DFT results

[DFT-HSE06] rhombohedral MgCd2Zn4Te7 (R3m, No. 160), external pressure of 4 GPa: theoretical Eg (direct) = 2.037 eV
[DFT-HSE06] monoclinic In3Ga2Sb2As3 (Cm, No. 8): theoretical Eg (direct) = 0.340 eV
[DFT-HSE06] tetragonal Ba4ZnO5 (I4, No. 79): theoretical Eg (direct) = 3.784 eV
[PBE0] tetragonal Au2CdSiSe4 (I-42m, No. 121), in the unit cell of Ag2CdSiSe4: theoretical Eg (direct) = 1.031 eV
[rVV10] C4Br4S3 (P-1), at 2 GPa: theoretical Eg (direct) = 1.021 eV
[DFT-r2SCAN] tetragonal CaAg2SnSe4 (I-42m, No. 121): theoretical Eg (direct) = 1.001 eV
[GW (G₀W₀@r2SCAN)] orthorhombic AgCNS, -1% strain applied along the [001] axis: theoretical Eg (direct) = 3.910 eV
[TPSS] rhombohedral La2SnBr2 (R-3m, No. 166): theoretical Eg (direct) = 0.418 eV
[DFT-HSE06] monoclinic sodium pyrosilicate (P2/c, No. 13): theoretical Eg (direct) = 5.128 eV
[HSE06+D3(BJ)] trigonal Mo3Se4Te2 (P3m1, No. 156): theoretical Eg (direct) = 1.010 eV
[DFT-HSE06] monoclinic La2YIn3S6 (C2/m, No. 12): theoretical Eg (direct) = 2.243 eV, hole effective mass (harmonic mean over directions) = 0.325 mₑ
[MS2] GeP2O6F2 (P-3), on the lattice of SnP2O6F2: theoretical Eg (direct) = 5.293 eV
[HSE06+D3(BJ)] monoclinic C7H4Cl2O (P21, No. 4), external pressure of 4 GPa: theoretical Eg (direct) = 3.553 eV
[r2SCANh] In2Al2P3Sb (Cm), on the lattice of Ga2Al2P3Sb: theoretical Eg (direct) = 1.292 eV
[r2SCAN0+SOC] monoclinic C6Br4O6Ru2 (C2/m, No. 12): theoretical Eg (direct) = 4.501 eV
[DFT-HSE06] rhombohedral Y2PtZnO6 (R-3, No. 148): theoretical Eg (direct) = 3.707 eV, hole effective mass (harmonic mean over directions) = 1.449 mₑ
[DFT-HSE06] tetragonal zinc phosphide, biaxially strained by -2% in the (001) plane: theoretical Eg (direct) = 1.118 eV, E_strain = 6.390 meV atom⁻¹, mean in-plane stress (negative in compression) = -2.419 GPa; vs expt.: unstrained Zn3P2 (tetragonal, P42/nmc): band gap = 1.5 eV (direct)
[HSE06+D3(BJ)] orthorhombic silicon monosulfide (Cmc21, No. 36), uniaxially strained by +2.25% along [100], zero transverse strain (remark: doubtful: the cells may differ in a second way, such as a distortion that only some of them made, so their differences needn't come from the stated change): theoretical Eg (direct) = 0.772 eV
[evGW@r2SCAN] β-lithium phosphate: theoretical Eg (direct) = 10.34 eV; vs expt.: Li3PO4 (Pnma): optical gap = 8.37 eV (single crystal, 78 K, optical absorption edge at K = 100 cm-1)
[DFT-HSE06] hexagonal CsRbLa2O4 (P-6m2, No. 187), -1% strain applied along the [1-100] axis: theoretical Eg (direct) = 4.453 eV, median optical transition energy = 10.51 eV, E_strain = 1.002 meV atom⁻¹, σ_uniaxial (tensile > 0) = -1.357 GPa
[DFT-r2SCAN] Al4NPAs2 (P3m1), on the lattice of Ga4NPAs2: theoretical Eg (direct) = 0.184 eV
[DFT-r2SCAN] monoclinic C12H8AgN5Te3 (C2, No. 5): theoretical Eg (direct) = 0.568 eV
[DFT-PBEsol] orthorhombic barium metaniobate (Pmma, No. 51), biaxially strained by +0.8% in the (010) plane: theoretical Eg (direct) = 2.495 eV; vs expt.: unstrained BaNb2O6 (C2221): band gap = 3.77 eV (powder, diffuse reflectance)
[DFT-HSE06] orthorhombic silver thioarsenate (Pmn21, No. 31): theoretical Eg (direct) = 1.717 eV
[DFT-HSE06] tetragonal Ga2CS (P-4m2, No. 115), in the unit cell of Al2CS: theoretical Eg (direct) = 2.732 eV, hole effective mass (harmonic mean over directions) = 0.342 mₑ
[r2SCAN+D3(BJ)] C6H8N10O10 (P-1), +0.5% biaxial strain in the (001) plane (remark: doubtful: the cell may not be fully relaxed): theoretical Eg (direct) = 2.625 eV
[DD-RSH-CAM] Ba2AuS2Br (R-3m): theoretical Eg (direct) = 4.902 eV
[sX-LDA] CuBSSe (Cc), +0.8% biaxial strain in the (100) plane: theoretical Eg (direct) = 2.362 eV, median optical transition energy = 6.319 eV
[DD-PBE0] rhombohedral Mg2YSbO6 (R3, No. 146): theoretical Eg (direct) = 6.330 eV
[r2SCAN0] orthorhombic FeC4O4 (Ibam, No. 72): theoretical Eg (direct) = 4.242 eV
[evGW@r2SCAN] monoclinic AlGaNb2O8 (Cm, No. 8), +1% strain applied along the [001] axis: theoretical Eg (direct) = 6.643 eV
[DFT-HSE06] orthorhombic Ag2SnSe2Te (Cmc21, No. 36): theoretical Eg (direct) = 0.847 eV